Calculated properties

formula  symmetry  case  method  remark  result  expt.
NaSb  P63/mmc  -  r²SCAN  -  volume 37 Å³ per atom  NaSb (P21/c): volume 29.80 Å³/atom (diffraction)
HfSn₃O₈  I4̄2m  -  PBEsol  without LO-TO splitting  top optical phonon 714 cm⁻¹  -
In₆AlP₃Sb₄  R3m  at 1.5 GPa  HSE03  -  computed band gap 0.0 eV  -
RbBr  Fm3̄m  on the lattice of KBr  r²SCAN  -  hole mass (harmonic mean over directions) 1.214 m_e  -
Al₄TeSe₂S  P3m1  +2.25% shear strain between [1-100] and [0001]  PBE+D3(BJ)  without LO-TO splitting  top optical phonon 462 cm⁻¹  -
ordered Zr₀.₂₅Ti₀.₇₅O₂  P2/m  -  HSE06  -  computed band gap 3.6 eV  -
Cd4S3Se  P3m1  -0.5% biaxial strain in the (0001) plane  optB88-vdW  -  hole mass (harmonic mean over directions) 0.286 m_e  -
Ba₂ScNbO₆  P4/mmm  +3% uniaxial strain along [110], other dimensions held  revTPSS  doubtful  hole mass (harmonic mean over directions) 1.602 m_e  -
LiAg2Al  Fm-3m  -  LDA  -  volume 15 Å³ per atom  volume 15.74 Å³/atom (diffraction)
MgHg₂S₂Se  P3m1  -  PBEsol  doubtful  shear modulus (Hill average) 13.90 GPa; Young's modulus (Hill average) 38.46 GPa; elastic constant C11 78.83 GPa; elastic constant C12 48.39 GPa; elastic constant C13 39.08 GPa; elastic constant C33 84.28 GPa  -
ordered Al₀.₇₅Ga₀.₂₅As  P4̄3m  -1.5% biaxial strain in the (111) plane  r²SCAN  -  volume 22 Å³ per atom  -
TiO2  P3221  -0.8% uniaxial strain along [1-100]  HSE06  -  computed smallest direct gap 5.140 eV  unstrained TiO2 (anatase, I41/amd): smallest direct gap 3.98 eV (experiment quoted from earlier work)
Y₃Si₆N₁₁  P4bm  +3% biaxial strain in the (001) plane, other dimensions held  MACE-MPA-0+D3(BJ) (machine-learned potential)  -  energy relative to the unstrained cell 24.51 meV/atom; mean in-plane stress, positive in tension 10.53 GPa  -
NbC  P6₃mc  -  PET-OMat-S (machine-learned potential)  -  volume 13 Å³ per atom  NbC (Fm-3m): volume 11.16 Å³/atom (diffraction)
cubic perovskite PbHfO₃  -  started as Pmmm  LDA  -  energy relative to the Pm-3m structure 0.00 meV/atom  -
3R-MoSSe  -  +3% uniaxial strain along [11-20]  LDA  -  computed smallest direct gap 1.525 eV  -
TaMo₅  Cmmm  +1% biaxial strain in the (001) plane  EAM (force field)  -  energy relative to the unstrained cell 4.361 meV/atom; mean in-plane stress, positive in tension 4.340 GPa  -
Mg2LaTaO6  C2/m  -  TPSS  -  computed smallest direct gap 3.452 eV  -
WMo₂VS₈  Imm2  -  LDA  -  volume 17 Å³ per atom  -
K₂GeAs₂  Ibam  +2% biaxial strain in the (001) plane  PBEsol  -  longest distance from K to its first shell of neighbours 3.582 Å; strain normal to the (001) plane -0.464 %  -
rock salt ZrO  Fm3̄m  -  r²SCAN  doubtful  mean Fermi velocity 6.980 10⁵ m/s  -
Sr₃ZrHfTiO₉  Amm2  +1.5% biaxial strain in the (100) plane, other dimensions held  LDA  doubtful: the result may have an error that comes from the set-up or the analysis  mean electron mass 0.65 electron masses  -
Ga₄Al₂P₃Sb₃  P4̄m2  +2.4% uniaxial strain along [110], other dimensions held  PBE  -  energy relative to the unstrained cell 3.964 meV/atom; uniaxial stress, positive in tension 2.196 GPa  -
α-Cr₂O₃  -  -  LDA+U  -  net moment 0.0 μB per atom  -